[DFT (PBEsol)] La-Ni-Pd-Au compound La2Ni3PdAu3 (Cm): theoretical energy band gap = 0.00 eV
[HSE12] palladium copper bromide (PdCuBr6) (C2/m), ultrathin sheet, 2 ML: theoretical energy band gap = 1.68 eV
[HISS] ZrTa2 (P63/mmc), (10-10) surface, 14.4 Å film: theoretical energy band gap = 0.00 eV
[HISS] Ti-Ru-Pt compound Ti3Ru2Pt (P4/mmm): theoretical energy band gap = 0.00 eV
[r2SCAN meta-GGA] Fe3PtNi4 (P-1): theoretical energy band gap = 0.00 eV
[AM05] La8PdSn2 (C2/m), (001) surface, 19.3 Å film: theoretical energy band gap = 0.00 eV
[HISS+SOC] YAlN2 (Pna21), (100) surface, 11.9 Å film: theoretical energy band gap = 2.65 eV
[DFT (PBEsol)] Ti4Rh5Al (P4/mmm), (101) surface, 11.5 Å film: theoretical energy band gap = 0.00 eV
[r2SCAN+D4] Mg2Cd3S3Se2 (R3m), (11-20) slab, t_film = 8.3 Å: theoretical energy band gap = 2.33 eV
[HISS] Hf-Ti-Ta-Pd compound HfTiTaPd (P4mm), (110) slab, t_film = 11.4 Å: theoretical energy band gap = 0.00 eV
[HSE06 hybrid DFT] Ca-Mg-Ir compound Ca2Mg3Ir (P6_3/mmc), (10-10) slab, t_film = 15.3 Å: theoretical energy band gap = 0.00 eV
[PBEsol+D3] Sr4O3F2 (C2/m), (001) slab, t_film = 15.3 Å: theoretical energy band gap = 3.87 eV
[HSE06@PBE] ordered GaSe0.75S0.25 (Cm), ultrathin sheet, 1 monolayer: theoretical energy band gap = 2.95 eV
[BEEF-vdW] BaGaAlTe4 (P4/nbm): theoretical energy band gap = 1.04 eV
[v2-sregTM] titanium tungsten nitride (TiWN) (I4_1md), (110) slab, t_film = 4.5 Å: theoretical energy band gap = 0.00 eV
[HSE12s] Fe-Pd-Ni compound FePd8Ni2 (C2/m): theoretical energy band gap = 0.00 eV
[HSE06+D3] PoHgSe2 (C2/m), ultrathin sheet, 4 ML: theoretical energy band gap = 1.07 eV
[HSE12] YPd7Si2 (I4/mmm), (100) surface, 6.0 Å film: theoretical energy band gap = 0.00 eV
[HSE06 hybrid DFT] PtNi8 (I4/mmm), (100) surface, 7.5 Å film: theoretical energy band gap = 0.00 eV
[PBEsol+DMFT] Sr2Mn4Si3Ge (Amm2): theoretical energy band gap = 0.00 eV
[r2SCAN+SOC] Au-Ga compound AuGa (Pnma), (110) slab, t_film = 9.3 Å: theoretical energy band gap = 0.00 eV; vs experiment: bulk AuGa (Pnma): band gap 0 eV (a metal, no gap)
[rev-vdW-DF2] Hf2Zr3SSe9 (Cm): theoretical energy band gap = 0.25 eV
[r2SCAN meta-GGA] iron cobalt boride (FeCoB) (Ima2): theoretical energy band gap = 0.00 eV
[HSE12s+SOC] IrBiSe (P213), (001) surface, 12.6 Å film: theoretical energy band gap = 0.56 eV
[HISS] V3Ga2, (100) film, about 10 Å thick: theoretical energy band gap = 0.00 eV
[DFT-LDA] beta-ZnMoO4: theoretical energy band gap = 2.30 eV; vs experiment: band gap 3.17 eV (powder, diffuse reflectance)
[DFT-LDA] TiMo2S5Se (Cm), ultrathin sheet, 2 ML (remark: doubtful: the gap is so narrow that the bands may be crossed or inverted): theoretical energy band gap = 0.03 eV
[BEEF-vdW] barium tin telluride (BaSn2Te3) (Pmc2_1), (110) slab, t_film = 12.3 Å: theoretical energy band gap = 0.68 eV
[r2SCAN meta-GGA] magnesium cadmium mercury telluride (MgCd2Hg2Te5) (Imm2): theoretical energy band gap = 0.70 eV
[HSE06 hybrid DFT] MgCN2 (R-3m), (11-20) surface, 6.5 Å film: theoretical energy band gap = 4.83 eV
[HSE06 hybrid DFT] La-Ni-Zn compound LaNi2Zn5, film with its surfaces parallel to the (010) planes, ≈7-Å-thick layer with the outermost Zn substituted by Cd, indices in the ordered crystal's lattice basis: theoretical energy band gap = 0.00 eV
[HISS] In2SnGeGa2Te6 (Amm2): theoretical energy band gap = 0.00 eV